formula & symmetry & case & functional & remark & volume [Å³ per atom] & experimental value \\
\hline
Cd3PAs & Cmme & - & PET-MAD-S 1.6 (machine-learned potential) & - & 24.8 & - \\
CoNi4Si10 (cobalt nickel silicide) & Immm & -1% (100) biaxial strain & r2SCAN meta-GGA & - & 12.6 & - \\
LaBiAl2O6 (lanthanum bismuth aluminum oxide) & I-42m & under 1.5 GPa & r2SCAN meta-GGA & - & 10.7 & - \\
InBSb2 & P3m1 & - & DFT (PBEsol) & - & 25.3 & - \\
Y2Sc3InN6 (yttrium scandium indium nitride) & Cm & - & DFT (PBE) & - & 12.8 & - \\
NaCl-type KBr & - & - & SCAN & - & 35.6 & volume = 35.69 Å³/atom (diffraction) \\
LaSc2BiO6 (lanthanum scandium bismuth oxide) & R3 & - & r2SCAN+D3(BJ)-ATM & - & 13.4 & - \\
Ta-Nb-Mo compound TaNbMo3 & R3m & uniaxial strain ε = +3.6% along [1-100] & DFT (PBE) & - & 16.8 & - \\
GaAlSe3 & R3c & - & DFT (PBE) & - & 21.7 & - \\
W-Mo-Al compound WMoAl10 & P312 & +1% (10-10) biaxial strain & SevenNet-l3i5 (machine-learned potential) & - & 15.6 & - \\
HfZrS4 (hafnium zirconium sulfide) & C2/m & - & rev-vdW-DF2 & - & 22.2 & - \\
HfTi3O8 & Cm & - & PET-OMAD-S (machine-learned potential) & - & 12.4 & - \\
Ca2NiSi2O7 & P-42_1m & - & PBE+U & - & 13.1 & - \\
InB2Sb3 & P3m1 & - & PET-OMat-S (machine-learned potential) & - & 23.2 & - \\
Hf2NbMoC4 (hafnium niobium molybdenum carbide) & R3m & - & optB88-vdW & - & 11.6 & - \\
Pb8S2Se3Te3 & Pmm2 & uniaxial strain ε = +2% along [001] & SevenNet-l3i5 (machine-learned potential) & - & 32.3 & - \\
GeSn2C3 & P3m1 & - & rev-vdW-DF2 & - & 15.3 & - \\
alpha-MgCl2 & - & +2.4% (0001) biaxial strain & PBE+D3(BJ) & - & 22.8 & unstrained MgCl2 (R-3m): volume = 21.88 Å³/atom (diffraction) \\
B2AlN3 & P3m1 & - & DFT (PBEsol) & - & 7.4 & - \\
Ru-Fe-Ni compound RuFe2Ni & P4/mmm & under 20 GPa & MACE-MPA-0 (machine-learned potential) & - & 11.3 & - \\
MgTiO3 & Pm-3m & - & rigid-ion Morse (force field) & - & 11.1 & MgTiO3 (R-3): volume = 10.26 Å³/atom (diffraction) \\
FeIrP & Amm2 & - & MACE-MPA-0 (machine-learned potential) & - & 12.8 & - \\
ScTiInC (scandium titanium indium carbide) & P-6m2 & - & PET-OMat-S (machine-learned potential) & - & 16.8 & - \\
MgS & P63mc & - & PET-MAD-S 1.6 (machine-learned potential) & - & 22.7 & MgS (Fm-3m): volume = 17.61 Å³/atom (diffraction) \\
Pb2SbNbO6 & Amm2 & +2.4% (001) biaxial strain & DFT (PBEsol) & - & 15.8 & - \\
Hf2SnO6 & P-3m1 & - & MACE-MPA-0 (machine-learned potential) & - & 11.0 & - \\
V2NbN3 & P-3m1 & - & DFT (PBEsol) & - & 9.1 & - \\
As2Sb2SeTe5 & Pm & - & PBE+D3(BJ) & - & 28.3 & - \\
GaAs & P63/mmc & - & MACE-MPA-0 (machine-learned potential) & - & 19.5 & GaAs (F-43m): volume = 22.59 Å³/atom (diffraction) \\
Pb4S3Se & Pmmm & -3.6% (001) biaxial strain & r2SCAN meta-GGA & - & 26.2 & - \\
Sc3V3Bi2 & Amm2 & at 0.5 GPa & optB88-vdW & doubtful & 20.1 & - \\
wurtzite BeO & - & uniaxial strain ε = -3% along [0001] & SevenNet-l3i5 (machine-learned potential) & - & 6.9 & unstrained BeO (P63mc): volume = 6.90 Å³/atom (diffraction) \\